trigonal Ba2SbI (P3m1) by PET-OMat-S (machine-learned potential) (remark: without LO-TO splitting) → highest optical phonon frequency at Γ 108 cm^-1
WMo2Si6 (C222), -3% uniaxial strain along [010] by PET-OMAD-S (machine-learned potential) (remark: without LO-TO splitting) → highest optical phonon frequency at Γ 423 cm^-1
Hf2ZrS2Se4, ultrathin sheet by CHGNet 0.3.0 (machine-learned potential) (remark: without LO-TO splitting) → highest optical phonon frequency at Γ 260 cm^-1
CdSb4Te7 (P-3m1) by rVV10 (remark: without LO-TO splitting) → highest optical phonon frequency at Γ 155 cm^-1
cubic CuPdNiSn (F-43m) by PET-OMat-S (machine-learned potential) (remark: without LO-TO splitting) → highest optical phonon frequency at Γ 191 cm^-1
trigonal Cd2PI (P3m1), +3% uniaxial strain along [11-20], other dimensions held by PBEsol (remark: without LO-TO splitting) → highest optical phonon frequency at Γ 299 cm^-1
Sc2InGaO6 (R3) by PBE (remark: without LO-TO splitting) → highest optical phonon frequency at Γ 616 cm^-1
antiperovskite Ti3InN, +2.25% uniaxial strain along [110] by SevenNet-0+D3(BJ) (machine-learned potential) (remark: without LO-TO splitting) → highest optical phonon frequency at Γ 343 cm^-1
orthorhombic GeSc2SeTe3 (Imm2) by PET-OMAD-S (machine-learned potential) (remark: without LO-TO splitting) → highest optical phonon frequency at Γ 232 cm^-1
fluorite-type PtGa2 (Fm-3m) by PBE (remark: without LO-TO splitting) → highest optical phonon frequency at Γ 162 cm^-1
rock-salt HfC by PET-MAD-S 1.6 (machine-learned potential) (remark: without LO-TO splitting) → highest optical phonon frequency at Γ 411 cm^-1
Bi2Te2Se, ultrathin sheet, +2% biaxial strain in its plane by PBE (remark: without LO-TO splitting) → highest optical phonon frequency at Γ 145 cm^-1
orthorhombic SrBiO2I (Cmcm), -0.5% biaxial strain in the (010) plane by PBEsol (remark: without LO-TO splitting) → highest optical phonon frequency at Γ 526 cm^-1
orthorhombic PbO (Pmn2_1), +1.6% biaxial strain in the (010) plane by LDA (remark: doubtful; without LO-TO splitting) → highest optical phonon frequency at Γ 411 cm^-1
trigonal TiCrN2 (P-3m1) by PET-OMat-S (machine-learned potential) (remark: without LO-TO splitting) → highest optical phonon frequency at Γ 570 cm^-1
orthorhombic GaAlPAs (Pmm2), -2.4% uniaxial strain along [010], other dimensions held by PBEsol (remark: without LO-TO splitting) → highest optical phonon frequency at Γ 439 cm^-1
hexagonal LaAu2 (P6/mmm) by r²SCAN (remark: without LO-TO splitting) → highest optical phonon frequency at Γ 134 cm^-1
stannite-type Cu2HgGeS4, +1.5% biaxial strain in the (001) plane by r²SCAN (remark: without LO-TO splitting) → highest optical phonon frequency at Γ 366 cm^-1
rock-salt AgBr (Fm-3m), +0.5% biaxial strain in the (111) plane by r²SCAN (remark: without LO-TO splitting) → highest optical phonon frequency at Γ 83 cm^-1; vs lab value: unstrained AgBr (Fm-3m): highest zone-centre phonon 85 cm⁻¹ (25 K, far-infrared reflection)
CuAlTi2O6 (R3), -0.75% biaxial strain in the (0001) plane by PBEsol (remark: without LO-TO splitting) → highest optical phonon frequency at Γ 718 cm^-1
rhombohedral Rh2O3 (R-3c), +2% biaxial strain in the (0001) plane by PBE (remark: without LO-TO splitting) → highest optical phonon frequency at Γ 567 cm^-1
Se (P3121) by PBE+D3(BJ) (remark: without LO-TO splitting) → highest optical phonon frequency at Γ 203 cm^-1; vs lab value: highest zone-centre phonon 237 cm⁻¹ (Raman-active A1 mode)
rhombohedral LaAlO3, +1.5% uniaxial strain along [11-20] by MACE-MPA-0 (machine-learned potential) (remark: without LO-TO splitting) → highest optical phonon frequency at Γ 707 cm^-1
monoclinic InTe (C2/m), on the lattice of InSe by PBE+D3(BJ) (remark: without LO-TO splitting) → highest optical phonon frequency at Γ 217 cm^-1